compound  symmetry  system  theory  result  expt.
K3Mn5Al2O14  Cm  -  r²SCAN+rVV10  heat of formation -2.38 eV atom⁻¹  -
Al1 Mo1 Nb1 O7  P21, #4  -  HSE06+D3  heat of formation -2.44 eV atom⁻¹  -
Te4 Ti2 Zn1  C2/m, #12  -  PBEsol+DMFT at 600 K with a fixed double counting  share of the density of states projected onto magnetic ions at the poorer gap edge in dynamical mean-field theory (0 if there is no gap or a wide band sets it) 0.00 %  -
Fe1 O1  C2/c, #15  -  r²SCAN+U  largest site-resolved magnetic moment 3.39 Bohr magnetons; saturation magnetization 0.00 T; energy of the lowest non-ferromagnetic order relative to the ferromagnetic state -52 meV per magnetic atom  Fe1 O1 (Fm-3m): ordered moment = 4.03 μB (for Fe, for the composition Fe₀.₉₉O, at 8 K, by neutron diffraction, on a powder)
Mo1 S4 Zn1  I-4, #82  -  derived from AFQMC on cohesion (with the RPA's size correction)  correlation part of the cohesive energy 2.46 eV atom⁻¹  -
Bi1 La1 O6 Sb1  C2/c, #15  -  r²SCAN+rVV10  heat of formation -2.12 eV atom⁻¹  -
Cr4 H10 Mn5 Tc1  P4/mmm, #123  -  r2SCAN  crystallographic density Dx 6.76 g/cm3; decomposition energy ΔEd (compound minus competing phases) 32 meV/atom; cohesive energy per atom 2.99 eV atom⁻¹; total DOS at the Fermi energy 0.31 per eV per atom  -
Ba1 O4 Sr1 Zr1  P21/c, #14  -  r2SCAN  heat of formation -3.39 eV atom⁻¹  -
Rh1 Sb4 Sn1 Zr10  I422, #97  -  r²SCAN+DMFT at 600 K with a fixed double counting  share of the density of states projected onto magnetic ions at the poorer gap edge in dynamical mean-field theory (0 if there is no gap or a wide band sets it) 0.00 %  -
N1 Sc4  R-3m, #166  -  r2SCAN  heat of formation -0.84 eV atom⁻¹  -
Co3Ni  Fm-3m  double counting: fixed, bands: r2scan, kelvin: 600  r²SCAN+DMFT at 600 K with a fixed double counting, paramagnetic  DMFT gap in the paramagnetic phase 0.0 eV  -
Fe1 N1 Zr2  P63/mmc, #194  -  r2SCAN  crystallographic density Dx 6.90 g/cm3; decomposition energy ΔEd (compound minus competing phases) 290 meV/atom; cohesive energy per atom 6.00 eV atom⁻¹; total DOS at the Fermi energy 0.41 per eV per atom  -
Co1 Cr1 Ru1 Si1  F-43m, #216  -  r2SCAN  crystallographic density Dx 8.35 g/cm3; decomposition energy ΔEd (compound minus competing phases) 84 meV/atom; cohesive energy per atom 5.13 eV atom⁻¹; total DOS at the Fermi energy 0.49 per eV per atom  -
Au3 B1 O4  C2, #5  -  r2SCAN  V/N 14.1 A^3/atom  -
Nb2 O5 Sn2  P21, #4  -  r²SCAN+rVV10  crystallographic density Dx 5.64 g/cm3; decomposition energy ΔEd (compound minus competing phases) 65 meV/atom; cohesive energy per atom 6.07 eV atom⁻¹; total DOS at the Fermi energy 0.04 per eV per atom  -
Al7 La1 O18 V6  R-3, #148  -  HSE06  theoretical E_gap 3.34 eV  -
Mn3 Si1 Ta1 W1  P63mc, #186  -  r2SCAN  V/N 13.1 A^3/atom  -
N4 Ta3  I4/mmm, #139  -  r2SCAN  theoretical E_gap 0.00 eV  -
Lu2 O4 Zn1  Fddd, #70  -  r2SCAN  V/N 13.1 A^3/atom  -
Cu3 F11 Rb2 Sb1  Cm, #8  -  r²SCAN+U  theoretical smallest valence-to-conduction band separation at the same k-point 2.16 eV  -
LuSiBr6  P-31m  -  r²SCAN+rVV10  heat of formation -1.44 eV atom⁻¹  -
Fr2InCmCl6  Fm-3m, #225  compare: mixture  LDA against the same mixture relaxed again  LDA energy relative to the mixture of competing phases 54 meV/atom  -
N4 Si2 Zr1  I-4, #82  -  r2SCAN  net spin moment 0.00 μB/atom  -
Pt1 Se4 W1  P-3m1, #164  -  r²SCAN+rVV10  crystallographic density Dx 7.93 g/cm3; decomposition energy ΔEd (compound minus competing phases) 235 meV/atom; cohesive energy per atom 4.51 eV atom⁻¹; total DOS at the Fermi energy 0.19 per eV per atom  -